Computed values

InGa2AlO6 in R3; GGA-PBE; hole effective mass (harmonic mean over directions): 1.650 m0
(11-20)-oriented WC-type niobium nitride surface in P-6m2, film thickness 7.3 Å; GGA-PBE; vacuum work function: 4.0 eV; vs experimental value: NbN (phase not stated): work function = 3.92 eV
ordered Pd2Ge0.5Si0.5 in C2/m; PET-OMAD-S (machine-learned potential) (remark: doubtful); shear modulus (VRH average): 27.64 GPa; modulus of elasticity (Hill average): 78.45 GPa; VRH Poisson's ratio: 0.419; polycrystalline longitudinal sound velocity: 4.603 km s⁻¹; vt (polycrystal): 1.717 km s⁻¹; θD^el: 232.5 K
(1 1 0)-oriented FeCoPtNi surface in Pmm2, film thickness 4.2 Å; GGA-PBEsol; mean nearest-neighbor separation: 2.424 Å; film thickness (nucleus to nucleus): 2.182 Å; minimum distance between any two atoms: 2.397 Å
barium peroxide in Immm, neutral oxygen-site vacancy, -1.6% biaxial strain in the (100) plane, 24-atom supercell; GGA-PBE; computed largest gap near EF: 2.196 eV; computed gap between the highest occupied and lowest unoccupied levels: 2.196 eV
Th2SbN2 in I4/mmm, neutral interstitial thorium, -2% biaxial strain in the (001) plane, 25-atom supercell; GGA-PBEsol; electronic DOS in a window of about ±0.4 eV centered on the Fermi energy: 0.245 states/eV per atom
(0 1 0)-oriented Sc2TiSiO7 surface in Cm, film thickness 8.7 Å; MACE-MPA-0+D3(BJ) (machine-learned potential); surface energy per unit area: 1.6 J/m²
MnP-type palladium monogermanide in Pnma, neutral interstitial boron, periodic cell with 32 atoms; GGA-PBEsol; electronic DOS in a window of about ±0.4 eV centered on the Fermi energy: 0.325 states/eV per atom
(0001)-oriented beta-tin nitride surface, film thickness 6.9 Å; GGA-PBEsol; mean nearest-neighbor separation: 2.057 Å; film thickness (nucleus to nucleus): 7.332 Å; minimum distance between any two atoms: 2.041 Å
ZrTi7N4 in Amm2, neutral Ti vacancy (site 3 of 4), 24-atom cell, from the pure elements; GGA-PBE; formation energy: 3.7 eV
YSc5N6 in P-3m1, neutral nitrogen-site vacancy (site 2 of 3), 36-atom supercell, referenced to the pure elements; r²SCAN; formation energy: 3.8 eV
(1 0 0)-oriented alpha-tungsten trioxide surface in P4/ncc, film thickness 5.3 Å; GGA-PBE (remark: doubtful: it includes the strain energy of another functional's geometry); surface energy per unit area: 0.8 J/m²
Pt2TeSSe2, sheet; GGA-PBE (remark: doubtful); conduction band minimum below the vacuum level: 4.2 eV
ε-FeSi in P213; optB86b-vdW (remark: doubtful: it includes the strain energy of another functional's geometry); formation energy per atom: -0.5 eV atom⁻¹; vs experimental value: formation enthalpy = -80.3 kJ/mol (298 K)
(0 0 1)-oriented ZrNb2CN2 surface in I4/mmm, film thickness 20.0 Å; GGA-PBE; vacuum work function: 2.8 eV
ordered Sn0.25Ge0.75F2 in C2; GGA-PBEsol; atomic volume: 16 Å³/atom
(11-20)-oriented GaAl2AsSb2 surface in P3m1, film thickness 4.3 Å; LAK (remark: doubtful: it includes the strain energy of another functional's geometry); surface energy per unit area: 0.5 J/m²
CdP2 in Pna21, Ge substituting for P (site 2 of 2), 1 in 16; r²SCAN; a-axis lattice constant: 9.989 Å; b-axis length: 5.442 Å; unit-cell edge length c: 5.230 Å; average distance from the dopant site to its 2 nearest neighbors: 2.307 Å; relative change in volume per atom: 1.312 %
TaSiC2 in P3m1, substitutional nitrogen on the carbon site (next to 1 Si and 3 Ta), 1 out of 16; GGA-PBEsol; electronic DOS in a window of about ±0.4 eV centered on the Fermi energy: 0.277 states/eV per atom
(1 0 0)-oriented rutile titanium dioxide surface, film thickness 9.2 Å; revPBE; conduction band minimum below the vacuum level: 5.2 eV; vs experimental value: TiO2 (rutile, P42/mnm): electron affinity = 3.9 eV (approximate)
RuCuAl2 in P4/mmm; PET-OMAD-S (machine-learned potential); shear modulus (VRH average): 85.78 GPa; modulus of elasticity (Hill average): 218.2 GPa; elastic constant C11: 240.5 GPa; elastic constant C12: 125.3 GPa; elastic constant C13: 111.2 GPa; elastic constant C33: 259.2 GPa
(11-20)-oriented IGZO surface in R3m, film thickness 6.7 Å; HSE06@PBE; conduction band minimum below the vacuum level: 4.6 eV
L10 CoPt; WC; electronic DOS in a window of about ±0.2 eV centered on the Fermi energy: 1.151 states/eV per atom; average band velocity magnitude at EF: 3.779 10⁵ m/s; spin polarization near the Fermi level: -63.76 %; highest spin moment of any atom: 1.925 Bohr magnetons; vs experimental value: ordered moment = 1.7 μB (for Co, on a powder)
(1 0 0)-oriented LiBiSeTe surface in Pmn21, film thickness 4.5 Å; DFT-LDA; computed bandgap energy: 1.2 eV